DFT results

crystal; symmetry; case; method; remark; result; observed
chalcopyrite ZnSnAs2; I-42d; -2.4% uniaxial strain along [001], other dimensions held; PET-OMat-S+D3(BJ) (machine-learned potential); -; lowest optical phonon at the zone centre (negative if imaginary) 46.85 cm⁻¹; -
Ag1 Mo1 Ta1 W1; No. 47; -; DFT (r2SCAN); without LO-TO splitting; highest zone-center phonon 245 cm⁻¹; -
Ga2Ge2O7; Fd-3m; -; hybrid DFT (HSE06); -; highest zone-centre vibration of the computed cell 912.0 cm⁻¹; -
Ag1 Mg1 Sr1; No. 129; -; DFT-PBEsol; -; volume 27.6 Å³ per atom; -
CoSn2; I4/mcm; +2.4% uniaxial strain along [100]; PET-OMat-S (machine-learned potential); -; lowest optical phonon at the zone centre (negative if imaginary) 95.19 cm⁻¹; -
BaSrGa2Al2; P4mm; -; DFT (LDA); -; volume 24.9 Å³ per atom; -
Al4 Ge1 Hf1 O10; No. 38; at p = 10 GPa; DFT (r2SCAN); without LO-TO splitting; highest zone-center phonon 947 cm⁻¹; -
YNi2Zn; R-3m; -; DFT (r2SCAN); -; formation energy -0.37 eV per atom; -
ordered Si₀.₅Ge₀.₃Sn₀.₂; No. 160; -; hybrid DFT (HSE06); doubtful; calculated band gap 0.24 eV; -
BiAsS3; Pmn21; -; r²SCAN+D3(BJ)-ATM; doubtful; "mean electronic relative permittivity 11.08; long-wavelength refractive index (mean over directions) 3.329"; -
wurtzite InP; No. 186; (112̄0) biaxial strain, ε = -1.6%; DSH; -; calculated band gap 1.53 eV; InP (P63mc): band gap 1.42 eV (nanostructure, 300 K, photoluminescence)
As1 Ga1 In1 N1; No. 31; (001) biaxial strain, ε = -1%; DFT (r2SCAN); -; "lattice constant a 3.741 Å; lattice constant b 7.398 Å; lattice constant c 5.369 Å; density 6.113 g/cm³; mean distance to the nearest neighbour 2.117 Å; shortest distance from Ga to its first shell of neighbours 1.936 Å"; -
Ge1 Pd1 Ta1; No. 187; -; SCAN; doubtful: the cell isn't fully relaxed; "density of states within about 0.2 eV of the Fermi level 0.634 states/eV per atom; mean Fermi velocity 4.476 10⁵ m/s"; -
Cs2 Te5; No. 12; -; DFT-PBEsol; -; volume 40.2 Å³ per atom; -
Ba2PbF6; Immm; +1.6% biaxial strain in the (010) plane; MS-B86bl; -; volume 20.1 Å³ per atom; -
Fe1 Rh4 Ru1 Ti6; No. 139; -; hybrid DFT (HSE06); -; calculated band gap 0.00 eV; -
Ag1 Al1 Ti6; No. 187; -; DFT-PBEsol; -; "elastic constant C44 44.33 GPa; Poisson's ratio (Hill average) 0.331; longitudinal speed of sound in a polycrystal 5.895 km/s; transverse speed of sound in a polycrystal 2.965 km/s; elastic Debye temperature 390.1 K"; -
Ca4 O9 Ta2; No. 176; -; DFT-PBEsol; -; calculated smallest direct gap 4.650 eV; -
Fr1 Li1 Mg1 Se1 Te1; No. 20; -; PET-MAD-S 1.6+D3(BJ) (machine-learned potential); without LO-TO splitting; highest zone-center phonon 371 cm⁻¹; -
Cd2HgZnTe4; P3m1; +6.75% shear strain between [0001] and [11-20]; DFT-PBEsol; without LO-TO splitting; highest zone-center phonon 177 cm⁻¹; -
Al1 Pb1 Re1; No. 107; -; WC; -; bulk modulus 137 GPa; -
CuAgSi2N2O2; Pm; -; PBEsol+D3; -; electron effective mass 0.36 electron masses; -
Ag2Al2Se3S; C2; -; DFT (r2SCAN); -; formation energy -0.79 eV per atom; -
C1 Ga2 Mn2 Y1; No. 123; -; DFT-PBEsol; -; "density of states within about 0.2 eV of the Fermi level 0.545 states/eV per atom; spin polarisation near the Fermi level -20.09 %; shear modulus (Hill average) 111.0 GPa; Young's modulus (Hill average) 270.7 GPa; elastic constant C11 368.1 GPa; elastic constant C12 96.93 GPa"; -
CuGaTe2; P-4m2; -; mBEEF; -; volume 27.0 Å³ per atom; -
C1 Hf2 S1; No. 166; -; hybrid DFT (HSE06); doubtful: it includes the strain energy of another functional's geometry; formation energy -1.38 eV per atom; -
Mo3 Nb3 Rh1 Ru1; No. 25; -; HSEsol; -; calculated band gap 0.00 eV; -
ordered Ga₀.₆In₀.₄Bi; No. 119; -; DFT-PBEsol; without LO-TO splitting; highest zone-center phonon 180 cm⁻¹; -
ReFe2In; Fm-3m; -; DFT-PBEsol; -; bulk modulus 208 GPa; -
NiRu; P4/mmm; -; DFT-PBEsol; -; volume 11.9 Å³ per atom; -
ScGaTe3; Cmc21; -; PET-OMat-S+D3(BJ) (machine-learned potential); -; volume 30.0 Å³ per atom; -
ordered Cd₀.₅Zn₀.₅S₀.₅Se₀.₅; No. 160; uniaxial strain ε = -1.5% along [0001]; DFT-PBEsol; -; "energy relative to the unstrained cell 1.557 meV/atom; uniaxial stress, positive in tension -1.304 GPa"; -